DFT results

Q: What does DFT-HSE06 give for a freestanding sheet of AsClFe2?
A: The net magnetization is 1.50 μB/atom.

Q: What does DFT-PBEsol give for FePdAgIn (F-43m) (at 4 GPa)?
A: The net magnetization is 0.77 μB/atom.

Q: What does DFT (LDA) give for orthorhombic Ag2AuCo (Pmm2) (AFM stacking of FM (100) layers)?
A: The net magnetization is 0.00 μB/atom.

Q: What does DFT-PBEsol give for HgFeAl4Se8 (F-43m) (+0.75% biaxial strain in the (001) plane)?
A: The net magnetization is 0.29 μB/atom.

Task: estimate the rSCAN result for MnFe3 (P4/mmm).
Answer: net magnetization 2.18 μB/atom

Task: estimate the PW91 result for cubic Co3Fe (Pm-3m).
Answer: net magnetization 1.84 μB/atom

Task: estimate the DFT-r2SCAN result for NiAs-type CrTe (P63/mmc) ((0001) biaxial strain, ε_∥ = -3%, ε_⊥ = 0).
Answer: net magnetization 1.82 μB/atom
Measurements on unstrained CrTe (P63/mmc) find a saturation moment per atom of 1.2 μB (extrapolated to 0 K).

Q: What does DFT-PBE give for FeB (Pnma) (spins ferromagnetic)?
A: The net magnetization is 0.58 μB/atom.
In experiments on FeB (Pnma), the saturation moment per atom is 0.549 μB (powder, magnetometry).

Q: What does DFT-r2SCAN give for monoclinic AgF11FeTi2 (C2/m)?
A: The net magnetization is 0.27 μB/atom.

Task: estimate the DFT-r2SCAN result for tetragonal InMnO6V (P42nm).
Answer: net magnetization 0.33 μB/atom

Q: What does SCAN give for trigonal BiFeMoP (P3m1) (+3.38% shear, axes [0001] and [1-100])?
A: The net magnetization is 0.44 μB/atom.

Q: What does optB86b-vdW give for CrFeGa2 (P4/mmm) (+2.4% uniaxial strain along [110])?
A: The net magnetization is 0.00 μB/atom.